We ran PBEsol on Cs2Tl2I3Cl3 (space group R3m) and found that its atomic volume is 39.9 A^3/atom.

We ran GFN1-xTB (tight binding) on willemite-II Si3N4 (space group I-43d) (-2.4% biaxial strain in the (111) plane) and found that its atomic volume is 10.1 A^3/atom. In the lab, unstrained Si3N4 (P63/m) shows a volume of 10.39 Å³/atom (150 K, diffraction).

When HfZrO4 (space group Pmmn) (-0.8% biaxial strain in the (001) plane) is calculated with PET-OMat-S (machine-learned potential), the atomic volume is 11.3 A^3/atom.

We ran r2SCAN on tin disulfide (space group Fd-3m) and found that its atomic volume is 23.7 A^3/atom.

When PdNi (space group P-6m2) is calculated with EAM (force field), the atomic volume is 13.3 A^3/atom.

We ran LDA on wurtzite InN (space group P63mc) and found that its atomic volume is 15.0 A^3/atom. In the lab, it shows a volume of 15.39 Å³/atom (diffraction).

We ran PET-OMat-S (machine-learned potential) on AuAgSn2 (space group Pmma) and found that its atomic volume is 24.1 A^3/atom.

When NbLuS4 (space group I-4m2) is calculated with PBEsol, the atomic volume is 23.0 A^3/atom.